First-principles data

formula & space group & experimental value & theory & remark & result \\
\hline
La4MgMo2O12 & P-1 & - & r2SCAN+U & - & largest local moment 0.50 Bohr magnetons; Js 0.00 T; E(lowest non-FM order) − E(FM) -2 meV per magnetic atom \\
Mn6O11(OH) & Cc, #9 & - & r2SCAN & - & largest local moment 2.96 Bohr magnetons; Js 0.00 T; E(lowest non-FM order) − E(FM) -33 meV per magnetic atom \\
Mn2Pd3 & I4/mmm, #139 & Mn0.80Pd1.20 (alloy, CuAuI type, P4/mmm): ordered moment 4.2 μB (for Mn, 298 K, neutron diffraction) & r2SCAN & - & largest local moment 4.08 Bohr magnetons; Js 0.00 T; abs((N_↑ − N_↓)/(N_↑ + N_↓)) at EF 0.00 %; E(lowest non-FM order) − E(FM) -151 meV per magnetic atom \\
BaGd2NiO5 & Immm, #71 & - & r2SCAN+U & - & largest local moment 6.86 Bohr magnetons; Js 0.00 T; E(lowest non-FM order) − E(FM) -22 meV per magnetic atom \\
Co3Se8 & R-3 & - & r2SCAN & - & largest local moment 0.52 Bohr magnetons; Js 0.06 T; abs((N_↑ − N_↓)/(N_↑ + N_↓)) at EF 100 %; E(lowest non-FM order) − E(FM) 7 meV per magnetic atom \\
ThFe4Al8 & I4/mmm, #139 & ordered moment 1 μB (powder, for Fe, 1.5 K, neutron diffraction) & r2SCAN & - & largest local moment 2.12 Bohr magnetons; Js 0.00 T; abs((N_↑ − N_↓)/(N_↑ + N_↓)) at EF 0.00 %; E(lowest non-FM order) − E(FM) -19 meV per magnetic atom \\
FeSbO4 (iron antimonate) & I41md, #109 & - & r2SCAN+U & - & largest local moment 4.00 Bohr magnetons; Js 0.00 T; E(lowest non-FM order) − E(FM) -102 meV per magnetic atom \\
cobalt blue (CoAl2O4) & - & ordered moment 1.9 μB (spinel, for Co, collinear, along [001]) & r2SCAN & - & largest local moment 2.43 Bohr magnetons; Js 0.00 T; E(lowest non-FM order) − E(FM) -17 meV per magnetic atom \\
LaFeAl4 & Pmma, #51 & - & r2SCAN & - & largest local moment 1.60 Bohr magnetons; Js 0.00 T; abs((N_↑ − N_↓)/(N_↑ + N_↓)) at EF 0.00 %; E(lowest non-FM order) − E(FM) -65 meV per magnetic atom \\
Sc7Al3 & Cmmm, #65 & - & r2SCAN & the magnetic order is undecided & largest local moment 0.35 Bohr magnetons; Js 0.00 T; abs((N_↑ − N_↓)/(N_↑ + N_↓)) at EF 0.00 %; E(lowest non-FM order) − E(FM) 0.0 meV per magnetic atom \\
Ba2SrIr & Cmcm, #63 & - & r2SCAN+rVV10 & - & largest local moment 0.04 Bohr magnetons; Js 0.01 T; abs((N_↑ − N_↓)/(N_↑ + N_↓)) at EF 3 % \\
Cu3(AsO4)2 (copper arsenate) & P-1, #2 & - & r2SCAN+U & - & largest local moment 0.74 Bohr magnetons; Js 0.00 T; E(lowest non-FM order) − E(FM) -13 meV per magnetic atom \\
GaMoO4 & I41md, #109 & - & r2SCANh & - & largest local moment 0.50 Bohr magnetons; Js 0.00 T; E(lowest non-FM order) − E(FM) -16 meV per magnetic atom \\
Co2Al & P-3m1 & - & r2SCAN & - & largest local moment 2.23 Bohr magnetons; Js 0.97 T; abs((N_↑ − N_↓)/(N_↑ + N_↓)) at EF 22 %; E(lowest non-FM order) − E(FM) 59 meV per magnetic atom \\
GdTiTaO6 (gadolinium titanium tantalate) & P312, #149 & - & HSE06 & the magnetic order is undecided & largest local moment 6.89 Bohr magnetons; Js 0.71 T; E(lowest non-FM order) − E(FM) 0.0 meV per magnetic atom \\
Sc3FeAl3Ge2 & P-62m, #189 & - & r2SCAN & - & largest local moment 1.56 Bohr magnetons; Js 0.00 T; abs((N_↑ − N_↓)/(N_↑ + N_↓)) at EF 0.00 %; E(lowest non-FM order) − E(FM) -52 meV per magnetic atom \\